N2 Ta1 W1(010) surface (Cm), 4.5 Å thick
functional: DFT-PBEsol
surface energy: 1.63 J/m2

TiO₂-II(100) surface, 11.3 Å thick
functional: Buckingham (force field)
surface energy: 2.42 J/m2
measured: TiO2 (rutile, P42/mnm): mean surface energy = 2.2 J/m² (calorimetry)

Ga1 In1 N2(112̄0) surface (P3m1), 5.0 Å thick
functional: PBE+D3(BJ)
remark: doubtful: it includes the strain energy of another functional's geometry
surface energy: 1.69 J/m2

Be1 Si1 Zr1(112̄0) surface (P6₃/mmc), 5.6 Å thick
functional: DFT-PBE
surface energy: 2.29 J/m2

pyrite-type PdSe₂(001) surface, 12.5 Å thick
functional: SevenNet-0 (machine-learned potential)
surface energy: -0.02 J/m2

Mg1 Zn1(100) surface (Pmmn), 9.3 Å thick
functional: DFT-PBE
surface energy: 0.65 J/m2

RuCuAl4 (R-3m), (11-20) surface, 6.2 Å film
functional: DFT (r2SCAN)
remark: doubtful: it includes the strain energy of another functional's geometry
surface energy: 1.47 J/m2

w-BN(101̄0) surface, 13.2 Å thick
functional: DFT-PBEsol
surface energy: 2.29 J/m2

Ni1 Pd1 Si2(010) surface (Pmn2₁), 5.4 Å thick
functional: PET-OMat-S (machine-learned potential)
surface energy: 1.47 J/m2

As1 Ga1(110) surface, 10.1 Å thick
functional: DFT (r2SCAN)
remark: doubtful: it includes the strain energy of another functional's geometry
surface energy: 0.72 J/m2
measured: surface energy = 0.87 J/m² ((110) face, fracture energy, fracture experiments)

Si4 Ta1 Ti1(110) surface (C2/m), 10.3 Å thick
functional: WC
remark: doubtful: it includes the strain energy of another functional's geometry
surface energy: 1.96 J/m2

Au1 Ir1 Ni2(110) surface (Pmmm), 8.7 Å thick
functional: MACE-MPA-0 (machine-learned potential)
surface energy: 1.50 J/m2

In3 Sn1(010) surface (Cm), 11.0 Å thick
functional: DFT-PBEsol
surface energy: 0.33 J/m2

C1 Ge3 Si3 Sn1(010) surface (Cm), 11.4 Å thick
functional: vdW-DF
remark: doubtful: it includes the strain energy of another functional's geometry
surface energy: 1.04 J/m2

CuAl2-type AgIn₂(101) surface, 11.2 Å thick
functional: DFT-PBEsol
remark: doubtful: it includes the strain energy of another functional's geometry
surface energy: 0.62 J/m2

As1 B1 Ga2 Sb2(100) surface (Imm2), 7.9 Å thick
functional: PBE+D3(BJ)
remark: doubtful: it includes the strain energy of another functional's geometry
surface energy: 0.61 J/m2

Al(110) surface, 11.4 Å thick
functional: DFT (r2SCAN)
remark: doubtful: it includes the strain energy of another functional's geometry
surface energy: 1.09 J/m2
measured: Al (Fm-3m): mean surface energy = 1.08 J/m² (polycrystal)

LiZn3 (P63/mmc), (0001) surface, 4.4 Å film
functional: DFT-PBEsol
remark: doubtful: it includes the strain energy of another functional's geometry
surface energy: 0.90 J/m2

B2 Fe1(100) surface (Pnma), 4.8 Å thick
functional: MACE-MPA-0 (machine-learned potential)
surface energy: 1.82 J/m2

AlNbN2 (R-3m), (11-20) surface, 8.7 Å film
functional: r2SCAN+rVV10
remark: doubtful: it includes the strain energy of another functional's geometry
surface energy: 3.01 J/m2

cotunnite-type CaH₂(010) surface (Pnma), 5.3 Å thick
functional: DFT (r2SCAN)
surface energy: 0.75 J/m2

Bi2O2Se (I4/mmm), (101) surface, 11.2 Å film
functional: PBE+D3(BJ)
remark: doubtful: it includes the strain energy of another functional's geometry
surface energy: 0.70 J/m2

Ce1 O6 Th2(001) surface (Immm), 17.5 Å thick
functional: DFT-PBEsol
surface energy: 1.32 J/m2

Ag1 Se1 Sn1 Te1(112̄0) surface (R3m), 6.3 Å thick
functional: DFT-PBE
surface energy: 0.32 J/m2

tetragonal double perovskite Sr₂GaSbO₆(100) surface, 11.0 Å thick
functional: DFT (r2SCAN)
surface energy: 1.39 J/m2

C3 Hf1 Ta2(001) surface (Cmcm), 6.7 Å thick
functional: PET-OMat-S (machine-learned potential)
surface energy: 1.38 J/m2

Mo(110) surface, 6.6 Å thick
functional: DFT (LDA)
remark: doubtful: it includes the strain energy of another functional's geometry
surface energy: 3.29 J/m2
measured: Mo (Im-3m): mean surface energy = 3 J/m²

PtNiSi2 (P4mm), (110) surface, 4.6 Å film
functional: MACE-MPA-0 (machine-learned potential)
surface energy: 0.79 J/m2

Al1 Nb1 O4(010) surface (Cmmm), 9.7 Å thick
functional: DFT-PBEsol
remark: doubtful: it includes the strain energy of another functional's geometry
surface energy: 0.50 J/m2

wurtzite AlP (P63mc), (10-10) surface, 6.7 Å film
functional: LAK
remark: doubtful: it includes the strain energy of another functional's geometry
surface energy: 0.94 J/m2

BaMn2P2 (I4/mmm), (101) surface, 10.9 Å film
functional: DFT-PBE
surface energy: 1.11 J/m2

C5 Hf1 Ta4(100) surface (C2/m), 18.2 Å thick
functional: DFT (r2SCAN)
remark: doubtful: it includes the strain energy of another functional's geometry
surface energy: 3.72 J/m2